Calculated properties

VMoSi$_3$C$_5$ in P3m1, #156 by SCAN+rVV10 -> density of states within about 0.2 eV of the Fermi level 0.270 states/eV per atom
CmPt$_2$ in Fd$\bar{3}$m, #227, +0.5% uniaxial strain parallel to [111] by HSE -> density of states within about 0.2 eV of the Fermi level 0.313 states/eV per atom, spin polarisation near the Fermi level 27.61 %, largest spin moment on one atom 6.933 μB
AlBN$_2$ in P2$_1$/m, #11 by DFT-LDA -> density of states within about 0.2 eV of the Fermi level 0.175 states/eV per atom
MoRh$_3$Al$_2$ intermetallic in P4/mmm, #123, +1.5% uniaxial strain parallel to [001] by r2SCAN-L (remark: doubtful: the average over energy may be far from the value at the Fermi level itself, and can even change the other way) -> density of states within about 0.2 eV of the Fermi level 0.420 states/eV per atom
Zr$_2$WAl$_2$ intermetallic in P4/mbm, #127, lattice parameters set to Zr$_2$WSi$_2$ values by HSE12s -> density of states within about 0.2 eV of the Fermi level 0.519 states/eV per atom
TiPtSn in P63/mmc, on the lattice of TiPtAl by MS-B86bl -> density of states within about 0.2 eV of the Fermi level 0.663 states/eV per atom
Cu3Au-type Ni$_3$In, shear strain of +1.5% between the [001] and [110] directions by r²SCAN -> density of states within about 0.2 eV of the Fermi level 0.690 states/eV per atom, mean Fermi velocity 2.971 10⁵ m/s, spin polarisation near the Fermi level -64.14 %, largest spin moment on one atom 0.355 μB, energy relative to the unstrained cell 1.004 meV/atom, shear stress 1.678 GPa
Hf$_2$Zr$_2$CN$_3$ in P3m1, #156, (0001)-plane biaxial strain: +3% by WC -> density of states within about 0.2 eV of the Fermi level 0.260 states/eV per atom
CaPt$_2$As (calcium platinum arsenide) in I$\bar{4}$2d, #122, lattice parameters set to BaPt$_2$As values by HSEsol+SOC -> density of states within about 0.2 eV of the Fermi level 0.271 states/eV per atom
W3NbAl2N2 in P3m1 by MS1 -> density of states within about 0.2 eV of the Fermi level 0.654 states/eV per atom
SrRh$_4$P$_3$ (strontium rhodium phosphide) in P4/mmm, #123 by rSCAN -> density of states within about 0.2 eV of the Fermi level 0.328 states/eV per atom
Ag$_2$CuAl$_3$ intermetallic in P4/mmm, #123, lattice parameters set to Rh$_2$CuAl$_3$ values by SCAN -> density of states within about 0.2 eV of the Fermi level 0.245 states/eV per atom
Co$_4$Ag$_3$ intermetallic in I4/mmm, #139 by HSE -> density of states within about 0.2 eV of the Fermi level 0.245 states/eV per atom, spin polarisation near the Fermi level -16.04 %, largest spin moment on one atom 2.111 μB
Ni$_2$Cu$_2$Al$_3$ intermetallic in I4mm, #107, (001)-plane biaxial strain: -2.4% by HSE -> density of states within about 0.2 eV of the Fermi level 0.220 states/eV per atom, energy relative to the unstrained cell 6.711 meV/atom, mean in-plane stress, positive in tension -4.068 GPa
V$_4$Re$_3$ intermetallic in I4/mmm, #139 by OFR2 -> density of states within about 0.2 eV of the Fermi level 0.536 states/eV per atom
SiGe$_8$C in R3m, #160 by r²SCAN (remark: doubtful: the k-mesh, or the interpolation on it, may be too coarse) -> density of states within about 0.2 eV of the Fermi level 0.060 states/eV per atom
Y$_2$Ru$_3$Au intermetallic in R$\bar{3}$m, #166 by DFT-LDA -> density of states within about 0.2 eV of the Fermi level 1.137 states/eV per atom
FePdP (iron palladium phosphide) in P4/nmm, #129 by r2SCAN-L -> density of states within about 0.2 eV of the Fermi level 0.764 states/eV per atom, spin polarisation near the Fermi level -64.42 %, largest spin moment on one atom 0.845 μB
CaInVF6 in P312, +2% uniaxial strain along [0001], other dimensions held by BLYP -> density of states within about 0.2 eV of the Fermi level 0.918 states/eV per atom, spin polarisation near the Fermi level 100 %, largest spin moment on one atom 1.829 μB
LaMnGe (lanthanum manganese germanide) in P4/nmm, #129, -1% uniaxial strain parallel to [001] by GGA-PBEsol -> density of states within about 0.2 eV of the Fermi level 0.843 states/eV per atom, spin polarisation near the Fermi level -71.52 %, largest spin moment on one atom 1.966 μB, magnetocrystalline anisotropy (positive for an easy axis) 0.222 meV/atom, magnetocrystalline anisotropy per volume (positive for an easy axis) 1.746 MJ/m³, orbital moment of the most magnetic element 0.016 μB; vs measured: unstrained LaMnGe (P4/nmm): ordered moment = 2.41 μB (for Mn, 280 K, neutron powder diffraction)
HfRhIn$_5$ intermetallic in P4/mmm, #123, at 0.5 GPa by vdW-DF-cx -> density of states within about 0.2 eV of the Fermi level 0.412 states/eV per atom
V$_2$MnSn$_5$Si (vanadium manganese tin silicide) in C2, #5, +3.6% biaxial strain parallel to (001), zero out-of-plane strain by BEEF-vdW -> density of states within about 0.2 eV of the Fermi level 0.806 states/eV per atom, spin polarisation near the Fermi level 28.02 %, largest spin moment on one atom 3.347 μB
Pd$_8$Li intermetallic in I4/mmm, #139 by GGA-PBEsol -> density of states within about 0.2 eV of the Fermi level 1.293 states/eV per atom, shear modulus (Hill average) 63.28 GPa, Young's modulus (Hill average) 169.6 GPa, elastic constant C11 284.7 GPa, elastic constant C12 95.59 GPa, elastic constant C13 150.7 GPa
Ga$_4$N$_2$PSb in Cm, #8 by MS0 -> density of states within about 0.2 eV of the Fermi level 0.128 states/eV per atom